GGA-PBE gives ordered Ba0.5Ca0.5H2 in Pmn2_1 a reciprocal of the direction-averaged inverse hole effective mass of 1.422 m0.

LDA gives ZnInGe in F-43m (remark: without LO-TO splitting) a highest phonon wavenumber at q = 0 (without LO–TO splitting) of 144 cm⁻¹.

Stillinger-Weber (force field) gives CdZn3S3Se in P3m1 (+4.5% biaxial strain in the (0001) plane, other dimensions held) (remark: without LO-TO splitting) a highest phonon wavenumber at q = 0 (without LO–TO splitting) of 413 cm⁻¹.

GGA-PBE predicts that Ni2EuAs2 in I4/mmm (+0.8% biaxial strain in the (001) plane) has a volume of 17 Å³ per atom.

PET-OMAD-S+D3(BJ) (machine-learned potential) gives SrPbHfTiO6 in Pmmm (+3% biaxial strain in the (001) plane, other dimensions held) a strain energy per atom of 27.64 meV/atom and a mean biaxial stress (tension positive) of 10.85 GPa.

GGA-PBE gives SnTiSr2O6 in I4/m (remark: doubtful) a reciprocal of the direction-averaged inverse hole effective mass of 1.728 m0.

r²SCAN predicts that Mo2RuSi6 in P-3m1 (at 3 GPa) has a density of states within about 0.2 eV of the Fermi energy of 0.507 states/eV per atom.

MACE-MPA-0+D3(BJ) (machine-learned potential) predicts that Cd3Hg3SSe5 in P3m1 (remark: without LO-TO splitting) has a highest phonon wavenumber at q = 0 (without LO–TO splitting) of 252 cm⁻¹.

GGA-PBE gives a 2D sheet of PtSnSe4 (+2.4% uniaxial strain in its plane, at right angles to a shortest lattice vector) a conduction band minimum below the vacuum level of 4.6 eV.

PET-OMat-S (machine-learned potential) predicts that Al5Ru3Mo3 in Cm (remark: without LO-TO splitting) has a highest phonon wavenumber at q = 0 (without LO–TO splitting) of 364 cm⁻¹.

GGA-PBEsol predicts that a 2D sheet of GeBiSbSe4 (remark: doubtful) has an IP of 5.6 eV.

PET-OMat-S (machine-learned potential) predicts that Sn2CGe in P6_3mc (remark: without LO-TO splitting) has a highest phonon wavenumber at q = 0 (without LO–TO splitting) of 483 cm⁻¹.

MACE-MPA-0 (machine-learned potential) predicts that Sb2PCl in P3m1 (remark: doubtful: it includes the strain energy of another functional's geometry) has an E_form of -0.1 eV atom⁻¹.

PBE+SOC gives BiCd2 in P6_3/mmc (at 6 GPa) (remark: doubtful) a density of states within about 0.2 eV of the Fermi energy of 0.472 states/eV per atom.

r2SCAN+rVV10 gives Hg2AsI in R3m (remark: doubtful: it includes the strain energy of another functional's geometry) an E_form of -0.2 eV atom⁻¹.

MACE-MPA-0 (machine-learned potential) predicts that CrN in I4/mmm has a volume of 9 Å³ per atom. As measured, CrN (Fm-3m) has a volume of 8.92 Å³/atom (diffraction).